Within BLYP, the (100) α-diarsenic tritelluride surface (space group C2/m) (20.9 Å slab) is found to have an ionisation energy of 4.4 eV.
Fe on the Mo site in a sheet of moly disulfide (MoS₂) (x_Fe = 25%) was studied in DFT (PBE), where its ionisation energy equals 5.2 eV.
Within DFT (PBE), the (110) B3 aluminum monophosphide surface (5.8 Å slab) is found to have an ionisation energy of 5.5 eV.
Within SCAN, a 2D form of GeBi₂Te₄ (space group R3̄m) (thickness 1 layer) is found to have an ionisation energy of 5.3 eV.
When the (001) surface of TiO2 (P42/mnm) is measured, the ionisation energy is 7.36 eV (single crystal, (001) face, photoelectron spectroscopy). the (001) rutile titanium(IV) oxide surface (space group P4₂/mnm) (8.8 Å slab) was studied in r2SCAN meta-GGA, where its ionisation energy equals 6.6 eV.
the (001) Al₂Ge₂O₇ surface (space group C2/c) (4.6 Å slab) was studied in r2SCAN+rVV10, where its ionisation energy equals 7.0 eV.
Within MS2, the (112̄0) Si₂GeSn surface (space group R3m) (d_slab = 8.3 Å, hydrogen termination) is found to have an ionisation energy of 4.9 eV.
Within DFT (PBE), the (11-20) surface of CdZnTe2 (space group R3m) (6.6 Å film) is found to have an ionisation energy of 5.1 eV.